First-principles data

MoW5N6 (P-6m2), +1.5% biaxial strain in the (0001) plane by PBE → electronic density of states near the Fermi level (within about 0.4 eV) 0.562 states/eV per atom, energy relative to the unstrained structure 8.963 meV/atom, mean biaxial stress (tension positive) 9.158 GPa
4H-silicon carbide, at 6 GPa by PBE → atomic volume 10.2 Å³ per atom; vs lab value: SiC (27-layer polytype, R3m) at ambient pressure: volume 10.34 Å³/atom (diffraction)
InBNSb (R3m) by PET-MAD-S 1.6 (machine-learned potential) (remark: without LO-TO splitting) → highest-frequency Γ mode without LO–TO splitting 916 cm⁻¹
Ni7Co2Mn3 (P2/m), +0.8% biaxial strain in the (001) plane by PBEsol → longest center-to-vertex distance in the Mn coordination polyhedron 2.509 Å, perpendicular strain ε_⊥ along the (001) normal -0.473 %
In3NPAs (P3m1) by PBE → atomic volume 23.7 Å³ per atom
Ba2ScGaO4F2 (I4/mmm), +0.5% biaxial strain in the (110) plane by LDA → perpendicular strain ε_⊥ along the (110) normal -0.378 %
rutile GeO2 (P42/mnm), +2.4% biaxial strain in the (001) plane, other dimensions held by PBE → mean nearest-neighbour (NN) spacing 1.909 Å, minimum first-shell distance around O 1.909 Å, longest center-to-vertex distance in the O coordination polyhedron 2.012 Å
LiBiHf2O6 (C2/m), +1.6% biaxial strain in the (001) plane, other dimensions held by PBE → harmonic mean of the directional hole effective masses 2.165 m_e, energy relative to the unstrained structure 3.462 meV/atom, mean biaxial stress (tension positive) 2.519 GPa
Au5HCl4 (I4/mmm) by r2SCAN+D3(BJ) (remark: doubtful: the gap is so narrow that the bands may be inverted) → harmonic mean of the directional hole effective masses 0.611 m_e
Ni3Co3FeMn (R-3m), +1.5% biaxial strain in the (0001) plane by MEAM (force field) → atomic volume 11.4 Å³ per atom
InAl5N6 (P31m), +3% biaxial strain in the (0001) plane, other dimensions held by PBE → energy relative to the unstrained structure 27.08 meV/atom, mean biaxial stress (tension positive) 11.89 GPa
ordered Ge2.5Sn0.5N4 (Pm), +1% biaxial strain in the (100) plane, other dimensions held by PBE → mean nearest-neighbour (NN) spacing 1.877 Å, minimum first-shell distance around Sn 1.990 Å, longest center-to-vertex distance in the Sn coordination polyhedron 2.051 Å
cubic calcium titanate (Pm-3m) by WC → theoretical minimum direct energy gap 2.291 eV; vs lab value: CaTiO3 (orthorhombic perovskite, Pnma): smallest direct gap 3.5 eV (Gamma-Gamma, approximate)
PtPd2 (I4/mmm) by r2SCAN → atomic volume 15.0 Å³ per atom
NiPtS2 (R3m) by LDA → atomic volume 15.4 Å³ per atom
Hf3TiAl2C2 (P-6m2) by PBE (remark: doubtful: it includes the strain energy of another functional's geometry) → energy difference ΔE with respect to the P3m1 ordered configuration -0.022 meV/atom
NbTaSe3 (P21/m), -1.5% uniaxial strain along [010] by PBE → electronic density of states near the Fermi level (within about 0.2 eV) 0.426 states/eV per atom, energy relative to the unstrained structure 1.745 meV/atom, uniaxial normal stress (compression negative) -1.896 GPa
ordered ZnSe0.4Te0.6 (R3m), -1.2% biaxial strain in the (0001) plane by PBEsol → energy relative to the unstrained structure 2.828 meV/atom, mean biaxial stress (tension positive) -1.387 GPa
CdTi2Si (I4/mmm) by PBEsol → E_form -0.31 eV per atom
GaN (P63/mmc) by rev-vdW-DF2 → atomic volume 15.8 Å³ per atom; vs lab value: GaN (P63mc): volume 11.52 Å³/atom (diffraction)
CdGeCS (Pmm2) by r2SCAN (remark: without LO-TO splitting) → highest-frequency Γ mode without LO–TO splitting 725 cm⁻¹
Ga2NP (P-4m2) by PBEsol → mass density 4.981 g/cm³, mean nearest-neighbour (NN) spacing 2.099 Å, length of lattice vector a 3.523 Å, unit cell dimension c 4.954 Å, mean distance between the gallium site and the 4 closest atoms 2.160 Å
AlYIn2N4 (Cm) by PBE → atomic volume 15.1 Å³ per atom
Sn2GeSi (Pmm2), +1% uniaxial strain along [001] by PBE → atomic volume 28.9 Å³ per atom
ordered Ga0.5Al0.5 (C2/m), +1% biaxial strain in the (001) plane by MACE-MPA-0 (machine-learned potential) → atomic volume 17.4 Å³ per atom
Ag3Li (I4/mmm), +1.5% biaxial strain in the (001) plane by PBE → electronic density of states near the Fermi level (within about 0.2 eV) 0.290 states/eV per atom, average Fermi velocity 10.83 10⁵ m/s, energy relative to the unstrained structure 0.340 meV/atom, mean biaxial stress (tension positive) 0.737 GPa
SnAl2PbO6 (R3) by PBE0@PBE → theoretical minimum direct energy gap 4.280 eV
cubic strontium fluoride (Fm-3m), -0.5% biaxial strain in the (110) plane by PBE → static relative permittivity 7.7; vs lab value: unstrained SrF2 (fluorite, Fm-3m): static permittivity 6.5 (298 K)
ZB indium phosphide by GW (G0W0 from PBE) → theoretical E_gap 0.92 eV; vs lab value: band gap 1.35 eV (300 K)
SnMgLi2Ge2 (R3m), +1.6% biaxial strain in the (0001) plane, other dimensions held by optB88-vdW → electronic density of states near the Fermi level (within about 0.2 eV) 0.171 states/eV per atom
orthorhombic lutetium chromite, at 9 GPa by r2SCAN (remark: not the ground state) → max. atomic spin moment m_s 2.341 Bohr magnetons; vs lab value: LuCrO3 (Pnma) at ambient pressure: ordered moment 2.51 μB (for Cr, 4.2 K)
In3Au2Sb (R3m) by WC → electronic density of states near the Fermi level (within about 0.2 eV) 0.374 states/eV per atom